Computed values

Compound  Symmetry  System  Method  Remark  Mean atomic volume [Å3/atom]  experimental value
(La<sub>0.104</sub>Lu<sub>0.896</sub>)<sub>2</sub>O<sub>3</sub>  Ia-3  substitutionally disordered alloy  DFT (r2SCAN)  -  14.3  -
Zr1.25Y3.75Si3  P63/mcm  random alloy  DFT (r2SCAN)  -  23.2  -
In0.117Ga0.883N  P63mc  random alloy  DFT (r2SCAN)  -  11.8  -
Na<sub>2</sub>Sn<sub>2</sub>S<sub>3</sub>  Cm  -  r2SCAN+rVV10  -  25.3  -
(Sc<sub>0.969</sub>Al<sub>0.031</sub>)<sub>2</sub>Te<sub>3</sub>  Fddd  substitutionally disordered alloy  r2SCAN+rVV10  -  29.6  -
YTi<sub>0.5</sub>Fe<sub>0.5</sub>O<sub>3</sub>  Pnma  substitutionally disordered alloy  r2SCAN+U  -  11.6  -
ZnO<sub>0.979</sub>Te<sub>0.021</sub>  P6<sub>3</sub>mc  substitutionally disordered alloy  DFT (r2SCAN)  -  12.0  -
Sr(In<sub>0.75</sub>Y<sub>0.25</sub>)<sub>2</sub>O<sub>4</sub>  Pnma  substitutionally disordered alloy  DFT (r2SCAN)  -  13.6  -
CaV<sub>0.25</sub>Mo<sub>0.75</sub>O<sub>3</sub>  Pnma  substitutionally disordered alloy  r2SCAN+U  -  11.7  -
Ca<sub>5</sub>Ga<sub>2</sub>As<sub>6</sub>  Pbam  -  DFT (r2SCAN)  -  23.9  volume = 23.90 Å³/atom (diffraction)
MnTe2  P-3m1  -  r2SCAN+rVV10  -  26.3  MnTe2 (Pa-3): volume = 27.89 Å³/atom (diffraction)
rhombohedral Al4C3  R-3m  -  DFT (r2SCAN)  -  11.5  volume = 11.42 Å³/atom (diffraction)
RbHg<sub>2</sub>NpBr<sub>8</sub>  P-1  -  r2SCAN+rVV10  -  35.1  -
SrTiO<sub>3</sub>  R-3c  -  DFT (r2SCAN)  -  11.9  SrTiO3 (Pm-3m): volume = 11.85 Å³/atom (diffraction)
Cs<sub>3</sub>OF  P2<sub>1</sub>/m  -  r2SCAN+rVV10  -  29.7  -
Sc<sub>0.25</sub>Hf<sub>0.75</sub>CoGe  Pnma  substitutionally disordered alloy  DFT (r2SCAN)  -  15.2  -
SnS0.5Se0.5  Pnma  random alloy  r2SCAN+rVV10  -  26.0  -
Sn(SeO<sub>3</sub>)<sub>2</sub>  P2<sub>1</sub>/c  -  DFT (r2SCAN)  -  15.0  -
Ta<sub>3</sub>B<sub>0.5</sub>Ga<sub>1.5</sub>  P4/mbm  substitutionally disordered alloy  DFT (r2SCAN)  -  15.5  -
Ti<sub>3</sub>Si<sub>0.5</sub>Ge<sub>0.5</sub>C<sub>2</sub>  P6<sub>3</sub>/mmc  substitutionally disordered alloy  DFT (r2SCAN)  -  12.1  -
Ta<sub>0.25</sub>Ho<sub>0.75</sub>B<sub>2</sub>  P6/mmm  substitutionally disordered alloy  DFT (r2SCAN)  -  11.0  -
V<sub>0.5</sub>Ge<sub>0.5</sub>O<sub>2</sub>  P4<sub>2</sub>/mnm  substitutionally disordered alloy  r2SCAN+U  -  9.6  -
Mg<sub>0.625</sub>Cu<sub>0.375</sub>O  Fm-3m  substitutionally disordered alloy  DFT (r2SCAN)  The cell didn't keep the structure that is given, since it was strained by 5%, so its values are those of a distorted form  9.4  -
Sc<sub>4</sub>AsTe<sub>4</sub>  C2/m  -  r2SCAN+rVV10  -  26.1  -
Zn<sub>0.25</sub>Mg<sub>0.75</sub>GeP<sub>2</sub>  I-42d  substitutionally disordered alloy  DFT (r2SCAN)  -  21.5  -
BaTi<sub>0.619</sub>Sn<sub>0.381</sub>O<sub>3</sub>  Pm-3m  substitutionally disordered alloy  DFT (r2SCAN)  -  13.4  -
BaV<sub>8</sub>O<sub>21</sub>  P-1  -  DFT (r2SCAN)  -  13.3  -
FeSbTe  P2<sub>1</sub>/c  -  DFT (r2SCAN)  -  21.4  -
Al<sub>0.867</sub>Mn<sub>0.133</sub>As  F-43m  substitutionally disordered alloy  DFT (r2SCAN)  -  23.0  -
Gd1.5Bi0.5Sn2O7  Fd-3m  random alloy  DFT (r2SCAN)  The cell didn't keep the structure that is given, since the atoms of one kind of site moved 0.09 Å together, so its values are those of a distorted form  13.2  -
Pt<sub>0.867</sub>Ag<sub>0.133</sub>S  P4<sub>2</sub>/mmc  substitutionally disordered alloy  DFT (r2SCAN)  -  19.1  -
stannite Cu2HgSiTe4  I-42m  -  r2SCAN+rVV10  -  27.5  -